CsTi3Bi5 (space group P6/mmm) by r2SCAN => second-order elastic constant C$_{33}$ 20.3 GPa, second-order elastic constant C$_{44}$ 9.3 GPa, second-order elastic constant C$_{66}$ 23.1 GPa
beta-Ga$_{2}$O$_{3}$ by revTPSS => calculated minimum direct energy gap 2.20 eV [experiment: smallest direct gap 4.76 eV (β, monoclinic)]
LaCoGe3 (space group I4mm) by r2SCAN0 => mean atomic volume 18.4 Å^3/atom [experiment: volume 18.67 Å³/atom (diffraction)]
CsCl-type RhGa by RPBE => mean atomic volume 14.3 Å^3/atom [experiment: volume 13.55 Å³/atom (diffraction)]
double perovskite Ba$_{2}$MgWO$_{6}$ (space group Fm$\bar{3}$m) by PBEsol, harmonic, on the crystal relaxed again in that (remark: without LO-TO splitting) => highest Γ-point phonon frequency 806 cm⁻¹ [experiment: highest zone-centre phonon 812 cm⁻¹ (powder, Raman)]
B2CeCo3 (space group P6/mmm, No. 191) by HSE06 => T$_{Debye}$ 537 K [experiment: Debye temperature 505 K (calorimetric, T^3 term of low-temperature specific heat)]
HgCl$_{2}$ (space group Pnma), on the r2SCAN+rVV10 structure by HISS => calculated minimum direct energy gap 4.84 eV [experiment: band gap 4.4 eV]
KGaSnSe$_{4}$ (space group I222), on the r2SCAN+rVV10 structure by r2SCAN0 => calculated band gap 3.50 eV [experiment: KGaSnSe4 (γ, cubic, Pa-3): band gap 2.1 eV]